Q: What does r²SCAN+rVV10 shifted to the HSE06 gap give for Cu2Ge3Te4 [C2/m, monoclinic]?
A: The refractive index at 589 nm in a direction 16° from the a axis is 4.76, the refractive index at 589 nm for light polarized along b is 4.26 and the n(589 nm) at 22° from c is 5.84.

Task: estimate the r²SCAN shifted to the HSE06 gap+SOC result for BiK2CsCl6 [C2/c, monoclinic].
Answer: n(589 nm) at 12° from c 1.88, refractive index at 589 nm for light polarized along b 1.88 and refractive index at 589 nm in a direction 21° from the a axis 1.90

Q: What does r²SCAN+rVV10 shifted to the HSE06 gap give for SnBF5 [Cc, monoclinic]?
A: The refractive index at 589 nm for light polarized along b is 1.59, the principal refractive index at 589 nm (axis close to the bc-plane normal) is 1.59 and the n(589 nm) at 6° from c is 1.62.

Task: estimate the r²SCAN shifted to the HSE06 gap result for Cr5KS8 [C2/m, monoclinic].
Answer: refractive index at 589 nm in a direction 32° from the a axis 3.26, n(589 nm) at 47° from c 3.31 and refractive index at 589 nm for light polarized along b 3.50

Task: estimate the r²SCAN+U shifted to the HSE06 gap result for VCoO4 [C2/m, monoclinic].
Answer: n(589 nm) at 32° from c 2.57, refractive index at 589 nm for light polarized along b 2.66 and refractive index at 589 nm in a direction 50° from the a axis 2.79

Task: estimate the r²SCAN+rVV10 shifted to the HSE06 gap result for CeNaP2Se6 [P21/c, monoclinic].
Answer: refractive index at 589 nm for light polarized along b 2.47, refractive index at 589 nm in a direction 11° from the a axis 2.47 and n(589 nm) at 10° from c 2.58

Q: What does r²SCAN shifted to the HSE06 gap give for lead-tin yellow type I (Pb2SnO4) [P42/mbc, tetragonal]?
A: The refractive index for 589 nm light polarised normal to the c axis is 2.27 and the n (E ∥ c, λ = 589 nm) is 2.28.
In experiments on it, the refractive index is 2.29 (tetragonal, at 589 nm, in the basal plane) and the refractive index is 2.31 (tetragonal, at 589 nm, along c).

Q: What does r²SCAN+rVV10 shifted to the HSE06 gap give for C8H10CoN4O6S2 [P-1, triclinic]?
A: The n(589 nm) at 60° from the b axis is 1.56, the refractive index at 589 nm in a direction 29° from the a axis is 1.96 and the n(589 nm) at 38° from c is 2.01.

Q: What does r²SCAN shifted to the HSE06 gap give for Ta3CrCa3N8 [R-3m, rhombohedral]?
A: The refractive index for 589 nm light polarised normal to the c axis is 3.18 and the n (E ∥ c, λ = 589 nm) is 2.87.

Task: estimate the r²SCAN+rVV10 shifted to the HSE06 gap result for AgBaPoF [P4/nmm, tetragonal].
Answer: refractive index for 589 nm light polarised normal to the c axis 3.00 and n (E ∥ c, λ = 589 nm) 2.82

Task: estimate the r²SCAN+U shifted to the HSE06 gap result for MnZnSiO4 [Cmcm, orthorhombic].
Answer: refractive index along the a axis at 589 nm 1.80, refractive index at 589 nm for light polarized along b 1.84 and n (E ∥ c, λ = 589 nm) 1.83

Q: What does r²SCAN+U+rVV10 shifted to the HSE06 gap give for MnSr2TlCl8 [P2/m, monoclinic]?
A: The n(589 nm) at 31° from c is 1.76, the refractive index at 589 nm for light polarized along b is 1.93 and the refractive index at 589 nm in a direction 33° from the a axis is 2.07.

Task: estimate the r²SCAN+rVV10 shifted to the HSE06 gap result for CuAsS2 [Pnma].
Answer: refractive index along the a axis at 589 nm 3.58, refractive index at 589 nm for light polarized along b 3.98 and n (E ∥ c, λ = 589 nm) 3.89

Q: What does r²SCAN+rVV10 shifted to the HSE06 gap give for Te2SO7 [Pmn21, orthorhombic]?
A: The refractive index along the a axis at 589 nm is 2.00, the refractive index at 589 nm for light polarized along b is 2.03 and the n (E ∥ c, λ = 589 nm) is 1.99.

Q: What does r²SCAN+rVV10 shifted to the HSE06 gap give for Rb4FeS4 [P42/nmc]?
A: The refractive index for 589 nm light polarised normal to the c axis is 2.05 and the n (E ∥ c, λ = 589 nm) is 1.93.

Task: estimate the r²SCAN+U shifted to the HSE06 gap result for Ni2MgAsO6 [P1, triclinic].
Answer: n(589 nm) at 54° from the b axis 2.13, n(589 nm) at 11° from c 2.67 and refractive index at 589 nm in a direction 14° from the a axis 3.01

Q: What does r²SCAN+U shifted to the HSE06 gap give for HgMnO3 [P-1]?
A: The refractive index at 589 nm in a direction 31° from the a axis is 2.81, the n(589 nm) at 18° from c is 2.88 and the n(589 nm) at 21° from the b axis is 2.90.

Q: What does r²SCAN+U shifted to the HSE06 gap give for FeCaGe2O6 [P21/c, monoclinic]?
A: The refractive index at 589 nm for light polarized along b is 1.90, the refractive index at 589 nm approximately along c* is 1.90 and the refractive index at 589 nm in a direction 8° from the a axis is 1.93.

Task: estimate the r²SCAN+U shifted to the HSE06 gap result for RbNiCl3 (rubidium nickel trichloride) [P63/mmc, hexagonal].
Answer: refractive index for 589 nm light polarised normal to the c axis 1.75 and n (E ∥ c, λ = 589 nm) 1.79
In experiments on RbNiCl3 (P63/mmc), the refractive index is 1.693 (at 589 nm, in the basal plane, grain immersion in white light) and the refractive index is 1.796 (at 589 nm, along c, grain immersion in white light).

Task: estimate the r²SCAN+rVV10 shifted to the HSE06 gap result for PuI2Br [Immm, orthorhombic].
Answer: refractive index along the a axis at 589 nm 2.14, refractive index at 589 nm for light polarized along b 1.99 and n (E ∥ c, λ = 589 nm) 2.00

Task: estimate the r²SCAN shifted to the HSE06 gap result for Na2UTeO7 [Ama2].
Answer: refractive index along the a axis at 589 nm 1.91, refractive index at 589 nm for light polarized along b 1.93 and n (E ∥ c, λ = 589 nm) 1.92

Task: estimate the r²SCAN shifted to the HSE06 gap result for HgZnS2 [P3m1].
Answer: refractive index for 589 nm light polarised normal to the c axis 2.61 and n (E ∥ c, λ = 589 nm) 2.93

Q: What does r²SCAN+rVV10 shifted to the HSE06 gap give for C12H7Cl3 [Cc]?
A: The refractive index at 589 nm in a direction 4° from the a axis is 1.65, the refractive index at 589 nm approximately along c* is 2.05 and the refractive index at 589 nm for light polarized along b is 2.06.

Task: estimate the r²SCAN+rVV10 shifted to the HSE06 gap result for MgCsAsS3 [P21/m, monoclinic].
Answer: n (E ∥ c, λ = 589 nm) 2.34, refractive index at 589 nm normal to the bc plane 2.82 and refractive index at 589 nm for light polarized along b 3.17

Q: What does r²SCAN+rVV10 shifted to the HSE06 gap give for C18H14BrN3O2 [P-1]?
A: The refractive index at 589 nm in a direction 23° from the a axis is 1.71, the n(589 nm) at 35° from c is 2.02 and the n(589 nm) at 35° from the b axis is 2.84.

Q: What does r²SCAN+U shifted to the HSE06 gap give for CeLiKBr5 [C2/c, monoclinic]?
A: The n (E ∥ c, λ = 589 nm) is 1.62, the refractive index at 589 nm for light polarized along b is 1.64 and the refractive index at 589 nm normal to the bc plane is 1.64.

Task: estimate the r²SCAN shifted to the HSE06 gap result for β-strontium monoaluminate [P63, hexagonal].
Answer: refractive index for 589 nm light polarised normal to the c axis 1.65 and n (E ∥ c, λ = 589 nm) 1.64
As measured, SrAl2O4 (P21) has a refractive index of 1.649 (at 589 nm, least principal value).

Q: What does r²SCAN+U shifted to the HSE06 gap give for NiSeO4 [Pmn21]?
A: The refractive index along the a axis at 589 nm is 1.85, the refractive index at 589 nm for light polarized along b is 1.94 and the n (E ∥ c, λ = 589 nm) is 1.95.

Task: estimate the r²SCAN shifted to the HSE06 gap+SOC result for Ba2Bi2O2Se3 [C2/m].
Answer: n (E ∥ c, λ = 589 nm) 2.52, refractive index at 589 nm normal to the bc plane 4.13 and refractive index at 589 nm for light polarized along b 4.65

Task: estimate the r²SCAN+rVV10 shifted to the HSE06 gap result for LaMgInSe3 [Cmcm].
Answer: refractive index along the a axis at 589 nm 3.00, refractive index at 589 nm for light polarized along b 2.93 and n (E ∥ c, λ = 589 nm) 2.81

Q: What does r²SCAN+rVV10 shifted to the HSE06 gap give for C7H5Cl2O2Re [P21/m, monoclinic]?
A: The refractive index at 589 nm in a direction 15° from the a axis is 1.89, the refractive index at 589 nm for light polarized along b is 2.02 and the n(589 nm) at 31° from c is 2.05.

Task: estimate the r²SCAN shifted to the HSE06 gap result for Bi2O6S [C2/c, monoclinic].
Answer: refractive index at 589 nm normal to the bc plane 2.16, refractive index at 589 nm for light polarized along b 2.25 and n (E ∥ c, λ = 589 nm) 2.25